DFT results

Ge2 Pd2 Pt1 Si1 Ti3 (Amm2, #38), ε_[001] = +2%, uniaxial by PET-OMat-S (machine-learned potential) => strain energy 2.858 meV atom⁻¹, tension-positive uniaxial stress 2.984 GPa
Nb4W2Mo3 (P-3m1) by LDA => calculated band gap 0.0 eV
LaGeTaO6 (P42nm) by OFR2 => enthalpy of formation -2.6 eV atom⁻¹
chalcopyrite AgInSe$_{2}$, +0.5% (110) biaxial strain by HSE06 => average volume per atom 28 A^3/atom [measured: unstrained AgInSe2 (I-42d): volume 27.00 Å³/atom (diffraction)]
Ta4CoNi (Cccm) by PBEsol => enthalpy of formation -0.3 eV atom⁻¹
LiNaBi2Te4 (P2/m) by PET-MAD-S 1.6 (machine-learned potential) => average volume per atom 32 A^3/atom
CH$_{8}$N$_{4}$O$_{4}$Se (P$\bar{1}$, #2) by MACE-MPA-0+D3(BJ) (machine-learned potential) => Voigt–Reuss–Hill shear modulus 9.45 GPa, Hill-averaged Young's modulus 25.04 GPa, Poisson's ratio (Hill) 0.325
Ge1 O6 Sn1 Zn2 (R3, #146) by LDA (remark: doubtful: it includes the strain energy of another functional's geometry) => enthalpy of formation -1.9 eV atom⁻¹
Al4 Co1 U1 (P$\bar{6}$2m, #189), ε_[0001] = +3%, uniaxial by PBEsol => average lateral strain -0.797 %
Au1 Ti4 Zn3 (P4/mmm, #123) by SevenNet-l3i5 (machine-learned potential) => enthalpy of formation -0.3 eV atom⁻¹
B2 Ni4 Pd1 Pt1 (Amm2, #38), +0.8% (001) biaxial strain by r2SCAN => longest Ni bond length in the first coordination shell 2.050 Å, strain perpendicular to the (001) plane -0.931 %
HgCrF6 (R-3) by r2SCAN => average volume per atom 13 A^3/atom [measured: volume 13.54 Å³/atom (diffraction)]
MnCo4Pt (P2/m) by r2SCAN => electronic density of states near the Fermi level (within about 0.2 eV) 0.629 states/eV per atom, degree of spin polarisation around E$_{F}$ -49.55 %, maximum atom-resolved spin moment 3.525 μB
Ga2 Mg1 Se3 Te1 (P1, #1), P1 chemical order, 42% hetero-pairs by PBEsol => electron band mass 0.17 m_e
TiIn3C3 (P63/mmc) by PET-OMat-S (machine-learned potential) => Voigt–Reuss–Hill shear modulus 29.39 GPa, Hill-averaged Young's modulus 80.03 GPa, elastic constant C$_{11}$ 189.1 GPa, elastic constant C$_{12}$ 123.4 GPa, elastic constant C$_{13}$ 57.08 GPa, elastic constant C$_{33}$ 99.03 GPa
Ag2 Au1 Ga6 Ni3 Pd3 (R3, #146) by vdW-DF2 => electronic density of states near the Fermi level (within about 0.4 eV) 0.465 states/eV per atom
Cd4 Mg1 S3 Te2 (Cm, #8) by PBEsol => average volume per atom 28 A^3/atom
Li7 Nb1 O6 (R3, #146) by PBEsol => enthalpy of formation -2.2 eV atom⁻¹
C₁₂H₈AgN₅O₃ (C2) by HSE06+D3(BJ) => calculated min. direct gap 3.150 eV, hole effective mass (harmonic mean over directions) 4.125 m_e
O (P4$_{2}$/mnm, #136) by rVV10 => average volume per atom 17 A^3/atom
Fe1 P4 Ru1 (P2/m, #10), -1% (001) biaxial strain by r2SCAN => hole effective mass (harmonic mean over directions) 0.357 m_e, strain energy 4.364 meV atom⁻¹, average in-plane stress (tensile positive) -5.034 GPa
Co1 Ga1 Ni2 (P4/mmm, #123), -1% (001) biaxial strain by PBEsol => total magnetic moment per atom 0.5 μB/atom
FeCo9Pt2 (P3m1), +2% biaxial strain in the (11-20) plane by r2SCAN => electronic density of states near the Fermi level (within about 0.4 eV) 0.770 states/eV per atom, degree of spin polarisation around E$_{F}$ -65.77 %, maximum atom-resolved spin moment 3.085 μB
Ta3 W2 (I4/mmm, #139) by BLYP => electronic density of states near the Fermi level (within about 0.2 eV) 0.934 states/eV per atom
C6 Si2 Ti1 V3 (P3m1, #156) by MACE-MPA-0 (machine-learned potential) => lowest ω$_{opt}$(Γ) (< 0 if imaginary) 72.19 cm⁻¹
Ca2 O4 Pb1 (I4/mmm, #139) by MGGAC => electron band mass 0.42 m_e
Sb5 Ti1 Y4 (I4/m, #87) by MACE-MPA-0 (machine-learned potential) => elastic constant C$_{44}$ 23.85 GPa, Poisson's ratio (Hill) 0.252, longitudinal wave speed c$_{L}$ in a polycrystal 4.286 km/s, aggregate shear-wave velocity V$_{S}$ 2.469 km/s, Debye temperature Θ$_{D}$ from the average sound velocity 268.0 K
Bi4 Br3 Ca4 I1 O8 (Cm, #8), (010) plane strained biaxially by -1.5%, remaining dimensions unchanged by r2SCAN => electron band mass 0.63 m_e
U4Te3O4 (I4/mmm), +1.5% uniaxial strain along [001] by HSE06 => maximum atom-resolved spin moment 1.939 μB
Co1 Cu3 Nb4 Ti4 W4 (P$\bar{4}$3m, #215) by r2SCAN => average volume per atom 16 A^3/atom
S2 Se4 Ta2 Ti1 (P3m1, #156) by rev-vdW-DF2 => average volume per atom 22 A^3/atom
Pd3 Pt3 Rh2 (C222, #21) by r²SCAN+SOC => average volume per atom 15 A^3/atom